In experiments on Si3N4 (P63/m), the volume is 10.40 Å³/atom (295 K, diffraction). At the vdW-DF level, gamma-Si3N4 (Fd-3m) shows a volume of 9 Å³ per atom. According to PBE, TiTaMn4 (C2/m) has a volume of 13 Å³ per atom. According to r2SCAN, ordered Ge0.25Si0.75 (P-4m2) (+1.2% biaxial strain in the (100) plane) has a volume of 21 Å³ per atom. At the PBE+D3(BJ) level, ReMo2TiS8 (Imm2) (+1% uniaxial strain along [100]) shows a volume of 17 Å³ per atom. According to PBEsol, PtCo3RuSi10 (Cm) (at 12 GPa) has a volume of 13 Å³ per atom. Experimentally, Cu (Fm-3m) has a volume of 11.50 Å³/atom (diffraction). At the PBE level, Cu (Fm-3m) shows a volume of 12 Å³ per atom. At the MACE-MPA-0 (machine-learned potential) level, Hf3Ta3Al2C4 (P3m1) shows a volume of 14 Å³ per atom. According to PBE+D3(BJ), Ga2InPAs2 (P3m1) has a volume of 24 Å³ per atom. According to PET-OMat-S (machine-learned potential), Sn3Ge2Pb (Imm2) has a volume of 33 Å³ per atom. At the PBE level, Al2GaInN4 (Pm) (-1% biaxial strain in the (001) plane) shows a volume of 12 Å³ per atom. At the PBE level, CdSnO2 (P4mm) shows a volume of 19 Å³ per atom. At the PET-OMat-S (machine-learned potential) level, LuNi2B2C (I4/mmm) (-0.5% biaxial strain in the (110) plane) shows a volume of 10 Å³ per atom.